YGaN2 [P3m1] / PET-OMat-S (machine-learned potential) (remark: without LO-TO splitting) / highest Γ-point phonon frequency 601 cm⁻¹
yttrium scandium gallium nitride Y2ScGaN4 [R-3m] / PBE / calculated electronic band gap 0.58 eV
hcp La [P63/mmc] / PBE / atomic volume 37.8 Å3/atom [experiment: La (Fm-3m): volume = 37.30 Å³/atom (diffraction)]
D022 TaNi3 [I4/mmm] / LDA / formation energy from the elements -0.40 eV per atom
Ti [P6/mmm] / PBEsol / ρ(300 K) 50.6 μΩ cm [experiment: Ti (α, hcp, P63/mmc): resistivity = 42 μΩ cm (293 K)]
tin zirconium selenide SnZrSe4 [I-4], in the unit cell of SnGeSe4 / HSE06 / calculated electronic band gap 1.60 eV
Na2PtH4 [I4/mmm], +1% biaxial strain in the (001) plane / r²SCAN / strain energy E_s 0.483 meV/atom / ⟨σ_∥⟩ (tension positive) 0.620 GPa
HfAu2Al intermetallic [Fm-3m] / PBEsol (remark: without LO-TO splitting) / highest Γ-point phonon frequency 199 cm⁻¹